Simulation summary

CsNO2 [P21/c] by r2SCAN+rVV10 → volume per atom 19.3 Å³/atom
Tl2Zn3Se4 [Amm2] by r2SCAN+rVV10 → volume per atom 25.4 Å³/atom
CsCa(CN)3 [Fm-3m] by r2SCAN+rVV10 → volume per atom 28.1 Å³/atom
AlOBr [Pmmn] by r2SCAN+rVV10 → volume per atom 16.4 Å³/atom
Sr(SCN)2 [C2/c] by DFT-r2SCAN → volume per atom 19.2 Å³/atom [lab value: volume = 19.12 Å³/atom (diffraction)]
Lu2Rh3Ge5 [C2/c], spin polarization neglected by DFT-r2SCAN → volume per atom 17.3 Å³/atom
AgCuI2 [P-3m1] by HSE06+D3 → volume per atom 28.1 Å³/atom
KSbO3 [R-3] by DFT-r2SCAN → volume per atom 15.4 Å³/atom [lab value: volume = 15.11 Å³/atom (diffraction)]
LaB2N3 [P63/mcm] by r2SCAN+rVV10 → volume per atom 11.5 Å³/atom
rock-salt ScSe [Fm-3m] by r2SCAN+rVV10 → volume per atom 20.1 Å³/atom [lab value: volume = 20.09 Å³/atom (diffraction)]
ZrCuGe2 [P4/nmm] by DFT-r2SCAN → volume per atom 16.5 Å³/atom
Cu2Be [I4/mmm] by DFT-PBEsol → volume per atom 10.1 Å³/atom
KAs4O6I [P6/mmm] by optB86b-vdW → volume per atom 18.4 Å³/atom [lab value: volume = 18.35 Å³/atom (diffraction)]
RbZrRh5As2 [P4/mmm] by DFT-PBE → volume per atom 19.7 Å³/atom
SiTe [R3m] by r2SCAN+D4 → volume per atom 26.0 Å³/atom
KRh2P2 [I4/mmm] by DFT-PBE → volume per atom 20.5 Å³/atom [lab value: volume = 19.59 Å³/atom (diffraction)]
PtIn2 [I4/mcm] by DFT-PBE → volume per atom 21.1 Å³/atom [lab value: PtIn2 (Fm-3m): volume = 21.48 Å³/atom (diffraction)]
SrRu2Si2 [I4/mmm] by DFT-r2SCAN → volume per atom 18.4 Å³/atom
TiNH [F-43m] by r2SCAN+rVV10 → volume per atom 8.4 Å³/atom
AcTh3N5 [R3m] by DFT-r2SCAN → volume per atom 18.3 Å³/atom
GeTe3 [C2/m] by r2SCAN+rVV10 → volume per atom 29.0 Å³/atom
Rh2GaSn2 [P-3m1] by DFT-r2SCAN → volume per atom 18.0 Å³/atom
SrLa3Ga6 [Amm2] by DFT-r2SCAN → volume per atom 26.2 Å³/atom
Pb2MgMoO6 [R3] by DFT-r2SCAN → volume per atom 12.8 Å³/atom
La5Tl3 [P63/mcm] by DFT-PBE → volume per atom 34.8 Å³/atom
Tl2CuRhCl6 [R3] by DFT-r2SCAN → volume per atom 24.8 Å³/atom
ZrMnP [Pnma] by DFT-r2SCAN → volume per atom 14.8 Å³/atom
sodalite-type Mg4P6N12S by DFT-r2SCAN → volume per atom 12.4 Å³/atom [lab value: volume = 12.37 Å³/atom (diffraction)]
ZnAl8As9 [P3m1] by DFT-r2SCAN → volume per atom 22.8 Å³/atom
Li5Si2BO8 [Pc] by DFT-r2SCAN → volume per atom 8.9 Å³/atom
Sc3InO [Pm-3m] by DFT-r2SCAN → volume per atom 17.4 Å³/atom
ZrPd2 [C2/m], spin polarization neglected by DFT-r2SCAN → volume per atom 17.3 Å³/atom